First-principles data

GeBi2Te4 [I-4m2, #119] | DFT (PBEsol) | formation energy: 0.0 eV per atom; vs lab value: GeBi2Te4 (alloy, R-3m): formation enthalpy = -114 kJ/mol (quantitative DTA)
SrPbTi2O6 [P4/mmm], +1% biaxial strain in the (001) plane, other dimensions held | DFT (PBE) | calculated energy band gap: 1.9 eV; vs lab value: Pb0.5Sr0.5TiO3 (alloy): optical gap = 3.55 eV (film)
Co3Pd2Ni3 [Pm, #6] | PBE+D2 | magnetic moment: 1.0 μ_B/atom
Bi2InSbTe6, isolated sheet | DFT (r2SCAN) | lattice parameter a: 4.347 Å | b lattice parameter: 7.538 Å | average nearest-neighbour interatomic distance: 3.005 Å | thickness d from the bottommost to the topmost atom: 7.424 Å
scandium aluminate (ScAlO3) [R3c, #161] | DFT (LDA) | calculated minimum direct band gap: 4.668 eV
Y2CoTiO6 [Fm-3m], on the lattice of La2CoTiO6 | DFT (PBEsol) | magnetic moment: 0.1 μ_B/atom
Ba2ZrTiO6 [P4/mmm, #123], under biaxial strain of +1% in the (100) plane | PET-MAD-S 1.6 (machine-learned potential) | strain energy: 2.856 meV per atom | average of the two in-plane principal stresses (tension taken as positive): 3.252 GPa
AlBN2 [P3m1, #156], (0001)-plane biaxial strain: -3.6%, cell clamped out of plane | MACE-MPA-0 (machine-learned potential) | strain energy: 39.26 meV per atom | average of the two in-plane principal stresses (tension taken as positive): -22.65 GPa
W2Re2SSe7 [Pm, #6], +3.6% uniaxial deformation along [100], cell otherwise fixed | rVV10 | density of states N(E) averaged over approximately E_F ± 0.4 eV: 0.402 states/eV per atom | strain energy: 10.66 meV per atom | uniaxial stress (tension positive): 4.386 GPa
wurtzite indium antimonide | MACE-MPA-0 (machine-learned potential) | formation energy: -0.1 eV per atom; vs lab value: InSb (F-43m): formation enthalpy = -30.5 kJ/mol (298.15 K)
PrY [R-3m] | PET-OMat-S (machine-learned potential) (remark: not the ground state) | compression modulus: 34 GPa
InGaSe2 [P4/mmm, #123] | r2SCAN+D3(BJ) | density of states N(E) averaged over approximately E_F ± 0.2 eV: 0.360 states/eV per atom | average electron speed at the Fermi level: 8.389 10⁵ m/s
Pb3Si [P3m1, #156] | PBE+D3 | atomic volume: 37 Å^3/atom
TeCrO6 [Pm, #6] | GW (G0W0@PBE) | calculated minimum direct band gap: 2.858 eV
Ca2MgPdZn [Imm2, #44] | DFT (r2SCAN) | density of states N(E) averaged over approximately E_F ± 0.2 eV: 0.545 states/eV per atom
FeNi2 [Cmmm, #65] | EAM (force field) | atomic volume: 10 Å^3/atom
Nb3TiO8 [Cmmm, #65], uniaxial strain ε = -4.5% along [010] | DFT (r2SCAN) | atomic volume: 11 Å^3/atom
SnSSe [C2], I212121 order | DFT (r2SCAN) | atomic volume: 31 Å^3/atom
CuAlSn2O6 [R3, #146] | rigid-ion Morse (force field) | shear modulus (VRH average): 67.90 GPa | polycrystalline Young's modulus (Hill): 178.9 GPa | stiffness matrix element C11: 310.8 GPa | stiffness matrix element C12: 107.6 GPa | stiffness matrix element C13: 86.21 GPa | stiffness matrix element C33: 293.3 GPa
PbBi2SnO6 [R3] | DFT (LDA) | density ρ: 9.245 g/cc | average nearest-neighbour interatomic distance: 2.167 Å | lattice parameter a: 5.969 Å | cell parameter along the c axis: 14.67 Å | avg. NN distance at the Sn site (6 neighbors): 2.095 Å
Co3Cu [I4/mmm, #139], under biaxial strain of +0.8% in the (110) plane | PET-OMat-S (machine-learned potential) | atomic volume: 11 Å^3/atom
Si2GeSn [P-4m2, #115], (001)-plane biaxial strain: +1.5%, cell clamped out of plane | DFT (PBE) | average nearest-neighbour interatomic distance: 2.526 Å | shortest Si nearest-neighbour distance: 2.497 Å | d_max from Si to its first coordination shell: 2.614 Å
MgAl3 [Cmmm, #65] | SevenNet-0 (machine-learned potential) | formation energy: 0.0 eV per atom
Hf2Ti2MoN5 [I4mm, #107] | PW91 (remark: doubtful: it includes the strain energy of another functional's geometry) | formation energy: -1.4 eV per atom
IrCoSi2 [P2_1, #4] | DFT (PBEsol) | shortest Co nearest-neighbour distance: 2.335 Å | d_max from Co to its first coordination shell: 2.867 Å
Ta2Nb2AsP3 [Cm, #8], under biaxial strain of +1.2% in the (010) plane | optB88-vdW | calculated energy band gap: 0.0 eV
HfZrSn2S4Se4 [P3m1, #156] | hybrid DFT (HSE06) | calculated minimum direct band gap: 1.682 eV
HgNb2 [P6_3/mmc, #194] | PW91 | atomic volume: 19 Å^3/atom
MgZnTe2 [R3m, #160] | DFT (PBEsol) | lattice parameter a: 4.406 Å | cell parameter along the c axis: 21.84 Å | density ρ: 4.678 g/cc | average nearest-neighbour interatomic distance: 2.671 Å
Au2Bi [Fd-3m] | DFT (PBE) | compression modulus: 103 GPa
PdPtTe2 [P-3m1, #164], uniaxial strain ε = -1.2% along [1-100] | DFT (PBE) | atomic volume: 22 Å^3/atom
ScInGaN3 [P3m1, #156], under biaxial strain of -0.8% in the (10-10) plane | DFT (PBE) | strain energy: 1.605 meV per atom | average of the two in-plane principal stresses (tension taken as positive): -2.820 GPa